DFT results

Task: estimate the r2SCAN+rVV10 result for the filled skutterudite BaIr₄As₁₂ (301) surface.
Answer: surface energy 1.2 J/m²

Task: estimate the r2SCAN result for MgBeSc₂O₅ in Pbam.
Answer: volume 11 Å³ per atom

Task: estimate the r2SCAN result for the (131) surface of K3Er2RhS6 in C2/m.
Answer: surface energy 0.4 J/m²

Q: What does r2SCAN+rVV10 give for the ZrGe₈Si₃Se₂₄ (201) surface in C2 (remark: perhaps lowered by a distortion)?
A: The surface energy is 0.6 J/m².

Q: What does an estimate of Ce³⁺'s light (PBEsol ΔSCF and a learned potential's force constants) give for CaLuYO₄ in Pnma?
A: The estimated Stokes shift of Ce³⁺ is 0.27 eV and the estimated width of each of Ce³⁺'s two emission bands at 300 K is 224 meV.

Task: estimate the r2SCAN result for the (100) surface of Ti3W3Be4Si2 in Amm2.
Answer: surface energy 2.8 J/m²

Q: What does HSE06 give for SrSiO₂(OH)₂ in P2₁2₁2₁?
A: The calculated least direct gap is 7.11 eV.

Q: What does HSE06, with the vacuum from r2SCAN+rVV10 give for the ZnSbAsO₆ (100) surface in P4₂nm?
A: The ionisation energy by HSE06 is 9.37 eV and the electron affinity by HSE06 at the most stable face is 6.81 eV.

Q: What does HSE06 give for manganese metasilicate in C2/c?
A: The volume is 12 Å³ per atom.
Experimentally, MnSiO3 (P-1) has a volume of 11.60 Å³/atom (diffraction).

Task: estimate the r2SCAN result for AgO₂ in Pa3̄.
Answer: bulk modulus 181 GPa

Q: What does r2SCAN give for the HfCoP (112) surface in Pnma (treated as non-magnetic)?
A: The surface energy is 2.2 J/m².

Task: estimate the r2SCAN result for Li8HfO6 in R-3.
Answer: formation energy -2.4 eV per atom

Q: What does r2SCAN give for Bi₄Ti₉O₁₈ in Pmmm?
A: The net magnetic moment is 0.0 μB per atom.

Q: What does r2SCAN give for Ti(SO₄)(OH)₂ in Pnma?
A: The volume is 11 Å³ per atom.

Q: What does r2SCAN give for CsZr₈Te₉ in P6̄m2?
A: The formation energy is -1.0 eV per atom.

Q: What does r2SCAN give for a neutral Ag vacancy (V_Ag) in KAgSe in P6₃/mmc (Ag-rich growth conditions)?
A: The formation energy is 0.2 eV.

Task: estimate the HSE06 result for Ag₅In₅Sn₂(SO₄)₁₂ in P2/m.
Answer: volume 15 Å³ per atom

Q: What does HSE06 give for ZrSn₃O₈ in Pmmm?
A: The calculated band gap is 3.1 eV.

Q: What does RPBE against the same structure relaxed again give for bismuth sulfoiodide in P3̄m1 (compare: structure)?
A: The energy in RPBE above the lower structure in its try's report is 15 meV per atom.

Task: estimate the the study of doping limits (r2SCAN+rVV10, against HSE06's band edges) result for CuInTeS in I2₁2₁2₁.
Answer: n-type doping limit below the conduction-band bottom 0.02 eV and p-type doping limit above the valence-band top -0.29 eV

Q: What does r2SCAN+rVV10 give for the YAuTe₂ (101̄) surface in Cm?
A: The surface energy is 0.5 J/m².

Q: What does r2SCAN+rVV10 give for the (101) surface of K2PbSnIBrCl4 in P-1?
A: The surface energy is 0.2 J/m².

Task: estimate the r2SCAN+rVV10 result for monoclinic nickel diphosphide in C2/c.
Answer: formation energy -0.4 eV per atom
Measurements on NiP2 (C2/c) find a formation enthalpy of -129.3 kJ/mol (298 K, relative to white phosphorus).

Q: What does r2SCAN give for LiBaAlAs2 in Fddd?
A: The volume is 24 Å³ per atom.

Task: estimate the r2SCAN result for LaYPbBi in Cmcm.
Answer: shear modulus 26 GPa and Young's modulus 67 GPa

Q: What does r2SCAN give for the NbGaSi (010) surface in Fdd2?
A: The surface energy is 1.9 J/m².

Q: What does r2SCAN give for MgHf4C3N2 in R-3m?
A: The density is 11.09 g/cm³, the energy above competing phases is 34 meV/atom, the cohesive energy is 7.25 eV/atom and the states at Fermi level is 0.09 per eV per atom.

Task: estimate the HSE06 result for Al₄SiC₄ in Pnnm.
Answer: calculated band gap 2.0 eV
As measured, Al4SiC4 (hexagonal wurtzite-type Al4SiC4, P63mc) has a band gap of 2.5 eV (phase modulated spectroscopic ellipsometry).

Q: What does r2SCAN give for La₃O₄ in R3̄m?
A: The surface energy of the lowest termination of the easiest face is 0.69 J/m² and the work function of the lowest termination of the easiest face is 2.57 eV.

Task: estimate the r2SCAN+U+rVV10 result for YMoO₃ in Pnma.
Answer: bulk modulus 190 GPa

Q: What does r2SCAN give for GdAsO₃ in Pnma?
A: The shear modulus is 42 GPa and the Young's modulus is 111 GPa.

Task: estimate the HSE06 result for AgFeSe₂ in Pna2₁.
Answer: calculated least direct gap 1.61 eV and calculated band gap with spin-orbit coupling 1.55 eV
Measurements on AgFeSe2 (phase not stated) find a band gap of 0.3 eV.